α-germanium; r²SCAN+rVV10; volume 22.6 Å³ per atom [experiment: volume = 22.63 Å³/atom (diffraction)]
Hf5CSb3 [P63/mcm]; DFT (r2SCAN); volume 19.2 Å³ per atom
rhombohedral YHf3N4 [R-3m, #166]; DFT (PBEsol); volume 12.0 Å³ per atom
monoclinic KGdPdO3 [C2/m, #12]; DFT (r2SCAN); volume 15.1 Å³ per atom [experiment: volume = 15.04 Å³/atom (294 K, diffraction)]
SmRhO3 [Pnma]; DFT (r2SCAN); volume 11.9 Å³ per atom [experiment: volume = 11.81 Å³/atom (294 K, diffraction)]
tetragonal Zr2CN [P4/mmm, #123]; DFT (r2SCAN); volume 12.6 Å³ per atom
cubic MgPd2 [Fd-3m, #227]; DFT (r2SCAN); volume 16.9 Å³ per atom
Ca5Si3 [I4/mcm]; DFT (r2SCAN); volume 26.9 Å³ per atom [experiment: volume = 27.13 Å³/atom (diffraction)]
tetragonal Cs5P2I [I4/mcm, #140]; r²SCAN+rVV10; volume 43.9 Å³ per atom
Gd3AlO6 [Cmc21]; r²SCAN+rVV10; volume 13.5 Å³ per atom
D023 hafnium trialuminide; DFT (r2SCAN); volume 16.9 Å³ per atom
tetragonal Cr4Al [I4/m, #87]; DFT (r2SCAN); volume 13.2 Å³ per atom
hexagonal AcMg6Zn4 [P-6m2, #187]; DFT (r2SCAN); volume 21.0 Å³ per atom
orthorhombic strontium metatantalate [Pbam, #55]; DFT (r2SCAN); volume 13.4 Å³ per atom [experiment: SrTa2O6 (Pnma): volume = 13.12 Å³/atom (diffraction)]
tetragonal Li2MgGeTe4 [I-4, #82]; DFT (r2SCAN); volume 31.5 Å³ per atom
triclinic Zr8TiNb7C16 [P-1, #2]; DFT (r2SCAN); volume 12.0 Å³ per atom